{"compound": "brannerite-type magnesium metavanadate", "system": "(20-1) slab", "method": "DFT (r2SCAN)", "surface energy [J/m²]": 0.8}
{"compound": "SrSc4Ru2Sn", "space_group": "Cmcm", "method": "r2SCAN+rVV10", "surface energy of the lowest termination of the easiest face [J/m²]": 0.49, "work function of the lowest termination of the easiest face [eV]": 2.17}
{"compound": "Cu3O4", "space_group": "C2/m", "method": "r2SCAN+U+rVV10", "volume [Å³ per atom]": 12}
{"compound": "Pt2Cd5", "space_group": "Ibam", "method": "DFT (r2SCAN)", "energy of formation [eV per atom]": -0.3}
{"compound": "NbPtAl", "space_group": "F-43m", "method": "DFT (r2SCAN)", "net moment [μB per atom]": 0.0}
{"compound": "NaLi11Cu5AgSn6", "space_group": "P3m1", "method": "r2SCAN, with faces that a learned potential relaxed and DFT didn't", "formation energy of a 5 nm particle, from slabs that a learned potential relaxed and DFT didn't [eV per atom]": -0.206}
{"compound": "GaSnTaO6", "space_group": "Pbcn", "method": "hybrid DFT (HSE06)", "theoretical band gap [eV]": 5.1}
{"compound": "Zr6Pb3C4", "space_group": "P-6m2", "method": "DFT (PBEsol)", "bulk modulus [GPa]": 116}
{"compound": "Hf8O15F2", "space_group": "P-1", "method": "DFT (r2SCAN)", "volume [Å³ per atom]": 12}
{"compound": "delafossite copper aluminum oxide", "space_group": "R-3m", "method": "r2SCANh", "theoretical band gap [eV]": 3.2}
{"compound": "Os2SnSi3", "space_group": "C222_1", "method": "DFT (r2SCAN)", "bulk modulus [GPa]": 180}
{"compound": "LiNi2H3", "space_group": "I4/mmm", "system": "(001) slab", "method": "DFT (r2SCAN)", "remark": "on the NiH side of (001), next to Ni", "barrier to splitting gaseous H2 in r2SCAN [eV]": 0.14, "barrier to splitting adsorbed H2 in r2SCAN [eV]": 0.32, "transition-state energy for splitting H2 in r2SCAN [eV]": 0.14, "energy of H2's fragments side by side in r2SCAN [eV]": -0.27}
{"compound": "HfTi2B6", "space_group": "R-3m", "system": "(01-12) slab", "method": "DFT (r2SCAN)", "work function [eV]": 4.3}
{"compound": "Ba2O", "space_group": "P4/nmm", "system": "(102) surface", "method": "r2SCAN+rVV10", "surface energy [J/m²]": 0.4}
{"compound": "Ti2Si", "space_group": "Pnma", "method": "DFT (r2SCAN)", "remark": "the magnetic order is undecided", "largest atomic moment [μB]": 0.60, "magnetisation [T]": 0.00, "size of the spin polarisation at Fermi level [%]": 0.00, "lead of parallel spins over the best other order [meV per magnetic atom]": -1}
{"compound": "NaWO3", "space_group": "P-1", "measured": "NaWO3 (Pm-3m): volume = 11.50 Å³/atom (diffraction)", "method": "DFT (r2SCAN)", "volume [Å³ per atom]": 12}
{"compound": "Ag2PbZnS4", "space_group": "I-4", "method": "r2SCAN+rVV10", "volume [Å³ per atom]": 23}
{"compound": "Li8SrPb3Ge4S16", "space_group": "I-4m2", "method": "DFT (r2SCAN)", "bulk modulus [GPa]": 45}
{"compound": "MnSi2 (manganese disilicide)", "space_group": "Cmce", "method": "DFT (r2SCAN)", "bulk modulus [GPa]": 146}
{"compound": "CuAlO(AsO4)", "space_group": "P2_1/m", "method": "r2SCAN+U+rVV10", "energy of formation [eV per atom]": -1.8}
{"compound": "LaYGe2", "space_group": "Pmn2_1", "method": "DFT (PBEsol)", "density [g/cm³]": 6.47, "energy above competing phases [meV/atom]": 26, "states at Fermi level [per eV per atom]": 0.64}
{"compound": "CsPb30Se30Br", "space_group": "R-3", "system": "(02-21) slab", "method": "DFT (r2SCAN)", "surface energy [J/m²]": 0.2}
{"compound": "Ba2Ag2GeAs", "space_group": "P-6m2", "method": "DFT (r2SCAN)", "volume [Å³ per atom]": 29}
{"compound": "ReSb5O12(SO4)4", "space_group": "P1", "method": "r2SCAN+rVV10", "shear modulus [GPa]": 45, "Young's modulus [GPa]": 105}